Computed values

We ran the free ion's multiplets on Ho2S3 (space group R-3c) and found that its 300 K effective moment of the f-block ion in the free-ion limit is 10.5 μ_B.

We ran DFT (r2SCAN) on CsCo2F7 (space group Pbam) and found that its ΔH_f is -2.36 eV atom⁻¹.

When ZnMn2O4F2 (space group P4_2/mnm) is calculated with DFT (PBE), the largest site-resolved magnetic moment is 2.14 μ_B, the spontaneous magnetization is 0.00 T and the E(lowest non-FM order) − E(FM) is -56 meV per magnetic atom.

We ran r2SCAN+rVV10 on B1 SrS and found that its magnetic moment is 0.00 μ_B/atom.

We ran r2SCAN+U on Pb2FeTaO6 (space group Amm2) and found that its magnetic moment is 0.00 μ_B/atom.

When K2PtO2 (space group Immm) is calculated with DFT (r2SCAN), the ΔH_f is -1.21 eV atom⁻¹.

We ran DFT (r2SCAN) on Mo2H (space group P-3m1) and found that its magnetic moment is 0.00 μ_B/atom.

When TiAsSe (space group C2/m) is calculated with r2SCAN+rVV10, the modulus of elasticity in shear is 83 GPa and the Young's modulus is 199 GPa.

We ran DFT (PBE) on RbPN2 (space group R-3m) and found that its ΔH_f is 0.28 eV atom⁻¹.

When KTaTe2 (space group R-3m) is calculated with DFT (r2SCAN), the ΔH_f is -0.52 eV atom⁻¹.

When K4MgCr2F11 (space group C2/c) is calculated with r2SCAN+U, the maximum altermagnetic spin splitting is 0.40 eV, the avg. altermagnetic splitting ΔE_avg is 0.145 eV and the energy by which the lowest altermagnetic ordering is favored over its best non-AM competitor is 0.9 meV per magnetic atom.

We ran DFT (PBEsol) on W8Os2C7 (space group R-3m) and found that its ρ is 17.12 g/cm3 and its total DOS at the Fermi energy is 0.27 per eV per atom.

We ran DFT (r2SCAN) on Pt2ZnAl (space group P4/mmm) and found that its ρ is 14.09 g/cm3, its energy of cohesion is 4.94 eV atom⁻¹ and its total DOS at the Fermi energy is 0.21 per eV per atom.

When GdLuO2Se (space group Cmce) is calculated with DFT (r2SCAN), the magnetic moment is 0.00 μ_B/atom.

We ran r2SCAN+rVV10 on V9O8Cl2 (space group R-3m) (remark: the magnetic order is undecided) and found that its magnetic moment is 0.16 μ_B/atom.

When I-Cu2WS4 (space group I-42m) (compare: mixture) is calculated with PBEsol against the same mixture, the PBEsol energy relative to the mixture of competing phases is 75 meV per atom.

When InHf2NbO8 (space group P2) is calculated with r2SCANh, the ΔH_f is -3.13 eV atom⁻¹.

We ran DFT (r2SCAN) on Ti2Mn2SiC3 (space group P6_3/mmc) and found that its largest site-resolved magnetic moment is 1.84 μ_B, its spontaneous magnetization is 0.00 T, its absolute spin polarisation at the Fermi level is 0.0 % and its E(lowest non-FM order) − E(FM) is -30 meV per magnetic atom.

We ran hybrid DFT (HSE06) on Ba2CuO2Cl (space group P6_3mc) and found that its calculated E_gap is 4.00 eV.

We ran DFT (r2SCAN) on CsLuCdS3 (space group Cmcm) and found that its ΔH_f is -1.64 eV atom⁻¹.

We ran DFT (r2SCAN) on CePt3 (space group Pm-3m) and found that its modulus of elasticity in shear is 69 GPa and its Young's modulus is 185 GPa.

When TlInS2 (C2/c) is measured, the band gap is 2.2 eV (indirect). When TlInS2 (monoclinic layered, C2/c) is measured, the smallest direct gap is 2.28 eV (300 K, optical measurements). When TlInS2 (space group I4/mcm) is calculated with HSEsol, the calculated E_g^dir is 1.25 eV, the calculated E_gap with SO coupling is 1.04 eV, the ρ is 6.39 g/cm3 and the decomposition energy (negative if stable) is 21 meV per atom.

We ran DFT (r2SCAN) on Co3PdH (space group Pm-3m) and found that its ρ is 9.56 g/cm3, its decomposition energy (negative if stable) is 145 meV per atom, its energy of cohesion is 4.02 eV atom⁻¹ and its total DOS at the Fermi energy is 0.58 per eV per atom.

When Rb3(OH)3·2H2O (space group Cm) is calculated with r2SCAN+rVV10, the ρ is 3.04 g/cm3, the decomposition energy (negative if stable) is 22 meV per atom and the energy of cohesion is 3.54 eV atom⁻¹.